{"formula": "TiTaPd2Si2", "sg": "Amm2", "xc": "r2SCAN+rVV10", "volume per atom [Å³/atom]": 15.0}
{"formula": "CrP2", "sg": "P-6m2", "xc": "MS2", "volume per atom [Å³/atom]": 14.2}
{"formula": "BaSrHf2O6", "sg": "R3", "xc": "r2SCAN+D3(BJ)-ATM", "volume per atom [Å³/atom]": 15.3}
{"formula": "Ti3Sn", "sg": "Pm-3m", "xc": "DFT (PBEsol)", "volume per atom [Å³/atom]": 17.4}
{"formula": "ZrRuNiGa", "sg": "F-43m", "xc": "optB88-vdW", "volume per atom [Å³/atom]": 15.1}
{"formula": "PbCdTe2", "sg": "Pmc21", "xc": "DFT-LDA", "volume per atom [Å³/atom]": 37.0}
{"formula": "Al3PAs2", "sg": "P3m1", "case": "+1.6% equibiaxial strain in (0001)", "xc": "DFT (r2SCAN)", "volume per atom [Å³/atom]": 22.6}
{"formula": "Rb2K2BeP2", "sg": "R3m", "xc": "DFT (r2SCAN)", "volume per atom [Å³/atom]": 34.3}
{"formula": "CdSn2Se2Te", "sg": "P3m1", "case": "-1.5% equibiaxial strain in (0001)", "xc": "DFT (r2SCAN)", "volume per atom [Å³/atom]": 27.3}
{"formula": "AlB2-type MnB2", "sg": "P6/mmm", "case": "+1.5% uniaxial strain along [1-100]", "experiment": "unstrained MnB2 (P6/mmm): volume 7.93 Å³/atom (diffraction)", "xc": "DFT (r2SCAN)", "volume per atom [Å³/atom]": 8.0}
{"formula": "Cs2CaCl4", "sg": "I4/mmm", "xc": "PET-MAD-S 1.6 (machine-learned potential)", "volume per atom [Å³/atom]": 35.7}
{"formula": "WTa5C6", "sg": "C222", "xc": "PET-OMat-S (machine-learned potential)", "volume per atom [Å³/atom]": 13.9}